With r2SCAN meta-GGA, we obtain for B19 TiPd in Pmma, no. 51 a theoretical band gap Eg of 0.00 eV. Calculations on Al2 Mg2 S2 Se3 in P-3m1, no. 164 with HSE06+D3(BJ) yield a theoretical band gap Eg of 2.44 eV. With r2SCAN+D3(BJ), we obtain for C16H10ZnN4O2 in P-1, no. 2 (at 2 GPa) a theoretical band gap Eg of 2.48 eV. Calculations on C7H5Cl2NO2 in P-1, no. 2 (on the lattice of C7H5Br2NO2) with DFT-LDA yield a theoretical band gap Eg of 2.71 eV. Calculations on Be4 Mg2 Se3 Te3 in P3m1, no. 156 (on the lattice of Cd2Be4Se3Te3) with GW (G0W0@HSE06) yield a theoretical band gap Eg of 2.62 eV. Calculations on Be2 Hg1 S4 Zn1 in Cm, no. 8 with r2SCAN0 yield a theoretical band gap Eg of 3.78 eV. Calculations on C1 F1 Sr1 in C2/m, no. 12 with HSEsol yield a theoretical band gap Eg of 4.90 eV. Calculations on GePbMg2O4 in Pmm2 with rev-vdW-DF2 yield a theoretical band gap Eg of 0.22 eV. Calculations on Au2 Ba1 Mg1 Zn1 in F222, no. 22 (I-4m2 order) with optB88-vdW yield a theoretical band gap Eg of 0.00 eV. Calculations on Co1 In1 Sb1 in F-43m, no. 216 with DFT (PBEsol) yield a theoretical band gap Eg of 0.00 eV. With DFT-LDA, we obtain for Mn3 Si1 in Pm-3n, no. 223 (no spin) a theoretical band gap Eg of 0.00 eV. In the lab, Mn3 Si1 (Fm-3m) shows a band gap of 0 eV (a metal, no gap). Calculations on S4 Se2 Ti1 Zr2 in P3m1, no. 156 (+3% uniaxial strain along [11-20]) with N12-SX yield a theoretical band gap Eg of 0.70 eV.